crystal & symmetry & system & method & remark & result & measured \\
\hline
beta-Si$_{3}$N$_{4}$ & - & (0001) biaxial strain, ε = +1.2% & PBEsol & - & lowest optical-branch frequency at the BZ center (negative for an imaginary mode) 181.4 1/cm; mean electronic dielectric constant ε$_{∞}$ 4.347 & unstrained Si3N4 (P63/m): electronic permittivity 4 \\
TiNbSe$_{4}$ & P$\bar{4}$m2 & - & MACE-MPA-0 (machine-learned potential) & - & E$_{form}$ -0.58 eV atom⁻¹ & - \\
Te & P4/mmm & - & PBEsol & - & bulk elastic modulus 59 GPa & Te (P3121): bulk modulus 23.3 GPa (298 K) \\
oldhamite (CaS) & - & (111) biaxial strain, ε = +1.2% & PBE & - & theoretical lowest direct band-gap energy E$_{dir}$ 3.154 eV & unstrained CaS (Fm-3m): smallest direct gap 5.34 eV \\
Au$_{3}$Cu$_{5}$Sb$_{8}$ & P$\bar{3}$m1 & - & vdW-DF-cx & - & density of states within about 0.4 eV of the Fermi energy 0.428 states/eV per atom & - \\
BiNbP2I2 & P2/m & on the lattice of InNbP2I2 & LDA & - & density of states within about 0.2 eV of the Fermi energy 0.473 states/eV per atom & - \\
SnSSe & - & sheet, -1.2% biaxial strain in its plane & PBEsol & - & theoretical band gap 0.81 eV & - \\
SnGeTe$_{2}$ & R$\bar{3}$m & [1$\bar{1}$00], [0001] shear strain component = +6.75% & PBEsol & - & theoretical band gap 0.00 eV & - \\
rutile TiO$_{2}$ & - & (001) biaxial strain, ε = +2.25% & Buckingham (force field) & - & strain-induced change in total energy 13.78 meV per atom; average in-plane stress (σ$_{xx}$ + σ$_{yy}$)/2 (tensile > 0) 9.370 GPa & - \\
CdZnSe$_{2}$ & P6$_{3}$mc & (0001) biaxial strain, ε = -1.5% & HSE06@PBE & - & theoretical band gap 1.59 eV & unstrained CdZnSe2 (alloy, F-43m): band gap 2.1 eV (experimental value quoted from Adachi's 2009 compilation) \\
WMoS$_{4}$ & - & 2D sheet, using the WMoSe$_{4}$ cell parameters & Stillinger-Weber (force field) & without LO-TO splitting & highest phonon wavenumber at q = 0 (without LO–TO splitting) 494 1/cm & - \\
WMo4As3P2 & Cm & +1% biaxial strain in the (010) plane & PBE & - & distance from molybdenum to the furthest atom in its first coordination sphere 2.610 Å; lattice strain Δd/d$_{0}$ of the (010) planes -0.828 % & - \\
CdMgTe$_{2}$ & P3m1 & (0001) plane strained biaxially by +1.6%, remaining dimensions unchanged & HSE06@PBE & - & theoretical lowest direct band-gap energy E$_{dir}$ 1.997 eV & - \\
Al$_{2}$PAs & R3m & - & GFN1-xTB (tight binding) & - & bulk elastic modulus 69 GPa & - \\
Ga$_{7}$AlP$_{3}$As$_{5}$ & Cm & (001) biaxial strain, ε = +1.6% & GFN1-xTB (tight binding) & - & strain-induced change in total energy 3.788 meV per atom; average in-plane stress (σ$_{xx}$ + σ$_{yy}$)/2 (tensile > 0) 1.626 GPa & - \\
RbMg$_{2}$AsSe & I$\bar{4}$m2 & (001) biaxial strain, ε = -0.5% & PBEsol & - & lattice strain Δd/d$_{0}$ of the (001) planes 0.242 % & - \\